* SrAuAl (Pnma): linear response in r2SCAN EPC constant λ calculated with r2SCAN 0.34
* CuGaSnS4 (I-4): r²SCAN mean atomic volume 22 Å3/atom
* wurtzite BP (P63mc): an independent-particle absorption spectrum (r2SCAN, shifted to HSE06's gap) ε∞ (IPA) 8.01, Δn(ω→0) in the IPA 0.066, n(0) (IPA) 2.83, polarization-dependent absorption edge shift 0.44 eV, calculated offset of the absorption edge above Eg 2.13 eV [measured: BP (F-43m): refractive index = 3.34 (at 458 nm, 298 K, Brewster angle); BP (zinc-blende, F-43m): electronic permittivity = 8.2]
* Ti2O3(CNO)2 (P-1): r2SCAN+rVV10 formation energy from the elements -1.3 eV atom⁻¹
* Ga2GeTe (Pmc21): HSE06 calculated Eg^dir 1.05 eV
* Gd2SnS5 (Pbam): r2SCAN+rVV10 mean atomic volume 21 Å3/atom [measured: volume = 20.85 Å³/atom (293 K, diffraction)]
* TeOF2 (Cmcm): HSE06 calculated Eg^dir 5.04 eV
* AlHS2 (Cc): r²SCAN crystal density 1.97 g cm⁻³, decomposition energy (negative if stable) 22 meV per atom, cohesion energy 3.78 eV atom⁻¹
* LiAlH4 (I-4): r²SCAN e33,max 0.13 C m⁻², highest e31,f of a substrate-clamped film 0.20 C m⁻², largest ratio of the squared effective piezoelectric coefficient e31,f to the absolute permittivity 1.2 GPa, hydrostatic piezoelectric coefficient dh 0.0 pC/N
* Ba3GeN3H (P-6m2): HSE06 formation energy from the elements -0.3 eV atom⁻¹
* ScAuGe (P63mc): r2SCAN+rVV10 formation energy from the elements -0.8 eV atom⁻¹
* Sc3Ga3Al2O12 (Ia-3d): r²SCAN static εr 19